When Hf5ZrGa3O3 (space group Cm) is calculated with GGA-PBEsol, the bulk elastic modulus is 158 GPa.

When Ta$_3$Au$_2$ (space group I4/mmm) is calculated with GGA-PBEsol, the mean atomic volume is 17.2 Å³/atom.

We ran HSE on SrCuRuGe2 (space group I-4m2) and found that its lowest optical phonon frequency at Γ (imaginary shown as negative) is 120.8 cm⁻¹.

We ran r2SCAN+rVV10 on Al$_2$SeS (space group Cm) (remark: doubtful: it includes the strain energy of another functional's geometry) and found that its formation energy is -0.88 eV per atom.

When Na2ScO6Cl (space group R-3) is calculated with rVV10, the c$_{13}$ is 69.55 GPa, the c$_{33}$ is 213.0 GPa, the c$_{44}$ is 66.03 GPa, the ν (Hill average) is 0.255, the longitudinal wave speed c$_L$ in a polycrystal is 7.857 km s⁻¹ and the polycrystalline transverse sound velocity is 4.507 km s⁻¹.

We ran LDA on SrO$_4$ (space group P2/m) and found that its mean atomic volume is 13.5 Å³/atom.

When PtMoTe$_4$ (space group P-6m2) is calculated with r²SCAN, the calculated VBM–CBM gap is 0.00 eV.

When ZrS (space group P4/nmm) ((110)-plane biaxial strain: -1.6%) is calculated with r²SCAN, the mean atomic volume is 17.5 Å³/atom. Experiment gives unstrained ZrS (P4/nmm) a volume of 19.88 Å³/atom (diffraction).

When Hf$_2$ZrPbSe$_8$ (space group P3m1) is calculated with r2SCAN+D3(BJ), the ρ is 6.848 g/cm3, the average distance from each atom to its closest neighbor is 2.707 Å, the unit cell dimension a is 3.806 Å, the length of lattice vector c is 24.88 Å and the mean bond length between the Pb site and its 6 nearest neighbours is 2.777 Å.

When Ta$_3$InB (space group Pm-3m) is calculated with HSE, the lowest optical phonon frequency at Γ (imaginary shown as negative) is 99.69 cm⁻¹.

When Au2P2TeSe3 (space group P1) is calculated with vdW-DF-cx, the formation energy is 0.09 eV per atom.

We ran RPA@r2SCAN on PtCu$_2$Al (space group F-43m) and found that its formation energy is -0.48 eV per atom.

When Ca$_2$ZnH$_3$O$_3$F$_3$ (space group Cm) is calculated with HSE (remark: doubtful: it includes the strain energy of another functional's geometry), the ΔE$_{mix}$ vs. R3m CaHOF and R3m ZnHOF is 6.309 meV atom⁻¹.

We ran rVV10 on WZrS$_2$Se$_2$ (space group P3m1) and found that its N(E) within ~0.2 eV of E$_F$ is 0.313 states/eV per atom, its Voigt–Reuss–Hill shear modulus is 20.51 GPa, its Hill-averaged Young's modulus is 53.74 GPa, its c$_{11}$ is 137.8 GPa, its c$_{12}$ is 59.77 GPa and its c$_{13}$ is 11.64 GPa.

When Zn$_4$Cu$_2$Ga (space group I4/mmm) is calculated with r²SCAN, the N(E) within ~0.2 eV of E$_F$ is 0.254 states/eV per atom.

When TiRuAs (space group P-62m) is calculated with MS-PBEl, the formation energy is -0.78 eV per atom.